PET-MAD-S 1.6 (machine-learned potential) gives In3Al2P3Sb2 (Cm, no. 8) a formation energy of -0.4 eV per atom. BEEF-vdW gives Vac_Ge^0 (7-fold site) in Ru3Ge7 (Im-3m, no. 229) (cell size N_atoms = 40) a density of states within about 0.4 eV of the Fermi level of 0.402 states/eV per atom. PBEsol predicts that the (10-10) surface of Zr6PdTe2 (P-62m) (20.0 Å film) has a surface energy of 1.5 J/m². LDA gives Vac_Cu^0 in infinite-layer BaCuO2 (32-atom host supercell, chemical potentials taken from the elemental phases) (remark: doubtful: it includes the strain energy of another functional's geometry) a formation energy of 1.5 eV. rev-vdW-DF2 gives an ultrathin sheet of orthorhombic SnSe (Pnma, no. 62) (layer number N = 1) an ionization potential of 4.5 eV. Measurements on SnSe (orthorhombic (GeS-type, Pnma)) find an ionisation energy of 4.92 eV ((100) face, XPS secondary cut-off). LDA gives the (11-20) surface of RbMoTeO6 (P312) (8.0 Å film) a density of states within about 0.2 eV of the Fermi level of 0.237 states/eV per atom. r²SCAN+SOC gives Nb10LiGa7 (P1) (middle pair) (remark: doubtful: it includes the strain energy of another functional's geometry) an interaction energy of the pair (negative for attraction) of 0.002 eV. optB88-vdW gives Y3MnAlS7 (P6_3, no. 173) a net spin moment of the cell of 10 μB and a largest spin moment on one atom of 4.328 μB. HSE06 predicts that B8 AlP has a density of states within about 0.4 eV of the Fermi level of 0.112 states/eV per atom. EAM (force field) gives Mo3WAu8 (Imm2, no. 44) a transverse speed of sound in a polycrystal of 1.357 km/s and an elastic Debye temperature of 176.6 K. MS-B86bl gives V3AlC2 (P6_3/mmc, no. 194) a density of states within about 0.4 eV of the Fermi level of 0.479 states/eV per atom. HSE06 gives the (100) surface of CaWO4 (I41/amd) (7.4 Å film) a calculated band gap of 6.2 eV. r2SCAN predicts that Zn_As in ThCr2Si2-type BaRu2As2 (Zn doping level: 25%) has a lattice constant a of 4.320 Å, a lattice constant c of 11.42 Å, a mean distance from the doped site to its 4 nearest neighbours of 2.495 Å and a change in volume per atom of -0.912 %. PBEsol predicts that Ag5Sn (C2/m) has a density of states within about 0.4 eV of the Fermi level of 0.264 states/eV per atom. HSE06 predicts that a (10-10)-oriented Mg5Bi surface (P-62m, no. 189) (t_film = 19.2 Å) has a calculated band gap of 0.0 eV. r2SCAN predicts that Pt4Zn2InGa (Amm2, no. 38) has a density of states within about 0.4 eV of the Fermi level of 0.252 states/eV per atom. PBEsol predicts that LaCoIrGe2 (I-4m2) (remark: without LO-TO splitting) has a highest zone-center phonon frequency of 269 cm⁻¹. HISS predicts that D022 NbAl3 (I4/mmm) has a density of states within about 0.4 eV of the Fermi level of 0.113 states/eV per atom. PET-OMat-S (machine-learned potential) gives ZnCdHgS3 (Cc, no. 9) a shear modulus (Hill average) of 20.79 GPa, a Young's modulus (Hill average) of 55.65 GPa, a highest zone-centre vibration of the computed cell of 295.2 cm⁻¹, an energy of mixing from Cd2HgS3 and Zn2HgS3 in the Cmc21 structure of 2.114 meV/atom, a Poisson's ratio (Hill average) of 0.338 and a longitudinal speed of sound in a polycrystal of 3.961 km/s. OFR2 gives Ba3RuO5 (Immm, no. 71) (remark: doubtful: it includes the strain energy of another functional's geometry) a formation energy of -2.3 eV per atom. HISS predicts that Vac_B^0 in InAl2BP4 (R3m, no. 160) (cell size N_atoms = 32) has a calculated widest gap near the Fermi level of 0.702 eV, a calculated gap between filled and empty levels of 0.000 eV, a net spin moment of the cell of 1 μB and a largest spin moment on one atom of 0.231 μB. HSEsol predicts that a (10-10)-oriented Sc3AgIn2 surface (P-3m1, no. 164) (t_film = 12.8 Å) has a work function of 3.6 eV. rVV10 gives Ce substituting for Nb in 2H-NbS2 (P63/mmc) (25% Ce) a density of states within about 0.4 eV of the Fermi level of 0.727 states/eV per atom. PBEsol gives Mn_Cr in CrPt5 (Amm2, no. 38) (on 1 of 6 sublattice sites) a substitution energy of -0.3 eV.